compound; space group; case; functional; remark; result; measured
Ga₃PSb₂; P3m1; (112̄0) surface, 4.2 Å thin film; PBEsol; -; electron affinity 3.85 eV; -
Ag₆Pt₇; R3̄m; (101̄1) surface, 4.5 Å thin film; LDA; -; density of states within about 0.2 eV of the Fermi level 0.939 states/eV per atom; -
HfScSb; P4/nmm; neutral point defect Scᵢ, 24-atom cell, μ_i = μ_i(pure element); r2SCAN; -; formation energy 3.12 eV; -
BaPtZn; P-6m2; (11-20) surface, 17.5 Å film; r2SCAN; -; work function 2.75 eV; -
Cu₂TaTiGe₄; P4mm; neutral point defect Vac_Ge (next to 4 Ge, 2 Ta and 2 Ti), 32-atom cell, μ_i = μ_i(pure element); PBEsol; -; formation energy 1.39 eV; -
Ir₂La₅O₁₂; C2/m; neutral point defect Vac_La (site 3 of 3), 38-atom cell, μ_i = μ_i(pure element); MS1; doubtful: it includes the strain energy of another functional's geometry; formation energy 10.64 eV; -
ordered Ga₀.₂Al₀.₈P₀.₈As₀.₂; Imm2; (100) surface, 7.8 Å thin film; PBEsol+D3(BJ); -; ionization energy 5.61 eV; -
ordered MoS₀.₆Se₁.₄; Cm; sheet, 2-layer-thick film; r2SCAN+D3(BJ); -; cleavage energy 0.47 J/m²; -
Pb4SnSe4Te; R-3m; (11-20) surface, 8.7 Å film; HSE06; -; computed smallest direct gap 1.502 eV; bulk Pb4SnSe4Te (alloy, Fm-3m): band gap = 0.14 eV (300 K, handbook value)
Al₄Ga₄N₇P; Cm; -; HSE12; -; "computed widest gap near the Fermi level 1.260 eV; computed gap between filled and empty levels 1.260 eV"; -
Li2ZnSi; F-43m; (110) surface, 4.2 Å film; optPBE-vdW; -; work function 3.36 eV; -
ordered Ba₀.₅Sr₀.₂₅Ca₀.₂₅S; Cmmm; -; r2SCAN; -; formation energy -2.37 eV per atom; -
Cs₂SbOF₅; I4mm; (100) surface, 6.3 Å thin film; r2SCAN+D3(BJ); -; computed smallest direct gap 4.155 eV; -
MgRbSb; P4/nmm; neutral point defect Vac_Mg, 48-atom supercell; r2SCAN; -; "mean outward shift of the defect site's first shell of neighbours 0.049 Å; largest shift of a host atom 0.190 Å"; -
Al₂ZnBa₂; Immm; (010) surface, 13.7 Å thin film; vdW-DF; doubtful: it includes the strain energy of another functional's geometry; surface energy 0.82 J/m²; -
GaAgO₂; Pna2₁; (100) surface, 10.9 Å thin film; r2SCAN+rVV10; doubtful: it includes the strain energy of another functional's geometry; surface energy 1.16 J/m²; -
WRuO₅; Pmma; (100) surface, 5.8 Å thin film; r2SCAN; -; surface energy 1.08 J/m²; -
AuIr₂Ti₂; P4/mbm; point defect Pd_Ir, substituted fraction x = 1/12; r2SCAN; -; substitution energy 0.38 eV; -
CoCeSi₂; Cmcm; point defect Ga_Si (3-fold site), substituted fraction x = 1/16; PBEsol; doubtful: two programs disagree under PBEsol; density of states within about 0.4 eV of the Fermi level 1.437 states/eV per atom; -
SnAuPd₂Sb; P3m1; neutral point defect Vac_Sb, 30-atom supercell; BEEF-vdW; -; density of states within about 0.4 eV of the Fermi level 0.375 states/eV per atom; -
Ta₃Si₅C₈; Pm; point defect Al_Si (site 4 of 5), substituted fraction x = 1/10; optB88-vdW; -; density of states within about 0.4 eV of the Fermi level 0.364 states/eV per atom; -
Mg2ZrPb; P4/mmm; -; rev-vdW-DF2; -; density of states within about 0.4 eV of the Fermi level 0.499 states/eV per atom; -
ordered In₀.₂Al₀.₈As₀.₂Sb₀.₈; R3m; (112̄0) surface, 6.5 Å thin film; SevenNet-l3i5 (machine-learned potential); -; surface energy 0.42 J/m²; -
Rh₃Y₂Si; P6₃/mmc; (101̄0) surface, 14.2 Å thin film; PBEsol; -; density of states within about 0.2 eV of the Fermi level 0.598 states/eV per atom; -